| Crystal | Symmetry | measured | Functional | Remark | ΔEf [eV atom⁻¹] |
|---|---|---|---|---|---|
| GeN2OSi | Cm, No. 8 | - | PBE | doubtful: it includes the strain energy of another functional's geometry | -1.1 |
| CdS2Sn | R3m, No. 160 | - | revTPSS | doubtful: it includes the strain energy of another functional's geometry | -0.3 |
| Co3Ni2Ru | Pmmm, No. 47 | - | PBEsol | - | 0.1 |
| zinc-blende AlP | F-43m, No. 216 | formation enthalpy -160 kJ/mol, or -0.85 eV/atom (298 K, thermochemical tables) | PBE | - | -0.6 |
| Co5NiPt2 | Immm, No. 71 | - | MACE-MPA-0 (machine-learned potential) | - | 0.0 |
| BiHfLiO6Ti | R3, No. 146 | - | LAK | doubtful: it includes the strain energy of another functional's geometry | -2.8 |
| MoP | P63/mmc, No. 194 | - | PET-OMAD-S (machine-learned potential) | - | -0.7 |
| Sc2Ga2YN5 | I-4m2 | - | PBEsol | - | -1.1 |
| CGe3Si2Sn2 | Fmm2, No. 42 | - | PBE | - | 0.3 |
| ordered VTa0.5Nb0.5O4 | Pmm2, No. 25 | - | LDA | doubtful: it includes the strain energy of another functional's geometry | -2.7 |
| Ge5Si7 | Cm | - | PBEsol | - | 0.0 |
| FePdSi4 | R-3m, No. 166 | - | SevenNet-l3i5 (machine-learned potential) | - | -0.4 |
| ordered MgSi0.5Ge0.5As2 | I-4, No. 82 | - | SevenNet-0 (machine-learned potential) | - | -0.3 |
| ordered Ba0.5Sr0.5Hf0.5Zr0.5O3 | C2/c, No. 15 | - | PBE | - | -3.4 |
| ordered Al0.5Ga0.5N | P-4m2, No. 115 | - | PBEsol | - | -1.0 |
| Cr3Ga | Pm-3n, No. 223 | formation enthalpy -47.2 kJ/mol (powder, 298 K, direct synthesis calorimetry) | RPBE | doubtful: it includes the strain energy of another functional's geometry | 0.0 |
| Sb2AsPF | C2/m | - | PBEsol | doubtful: it includes the strain energy of another functional's geometry | -0.4 |
| ordered In0.375Ga0.625As | Amm2, No. 38 | - | PBEsol | doubtful: it includes the strain energy of another functional's geometry | -0.2 |
| C2Zr3 | R3m, No. 160 | - | PBEsol | - | -0.8 |
| Se4SnZr | Imma, No. 74 | - | PET-OMAD-S (machine-learned potential) | - | -0.8 |
| rock-salt NSc | - | formation enthalpy -67.5 kcal/mol, or -1.46 eV/atom | PBE | - | -1.9 |
| Ba2O9PbTiZr2 | P3m1, No. 156 | - | PBE | - | -3.0 |
| CaZrGa2Pb2 | Amm2 | - | PET-MAD-S 1.6 (machine-learned potential) | - | -0.3 |
| Nb3W5 | Im-3m, No. 229 | - | MACE-MPA-0 (machine-learned potential) | - | -0.1 |
| Bi3SbS2Se4 | Cm | - | rev-vdW-DF2 | - | -0.4 |
| AgAsSr | P63/mmc, No. 194 | - | PET-OMat-S (machine-learned potential) | - | -0.8 |
| NaSnS2 | R-3m | - | PBEsol | - | -0.7 |
| Pt10AuAlAsP | Pmm2 | - | PET-MAD-S 1.6 (machine-learned potential) | - | -0.4 |
| Heusler Co2FeGe | Fm-3m | formation enthalpy -46 kJ/mol (give or take 0.022, at 298 K, by direct synthesis calorimetry) | LDA | doubtful: it includes the strain energy of another functional's geometry | -0.1 |
| ordered Cs0.5Rb0.5AgF3 | I422, No. 97 | - | PET-MAD-S 1.6 (machine-learned potential) | doubtful | -2.1 |
| chalcopyrite CdSnP2 | I-42d | formation enthalpy -89.8 kJ/mol | r2SCAN+D3(BJ) | doubtful: it includes the strain energy of another functional's geometry | -0.2 |
| Mg2BiSb3O12 | Cmm2 | - | LDA | doubtful: it includes the strain energy of another functional's geometry | -2.0 |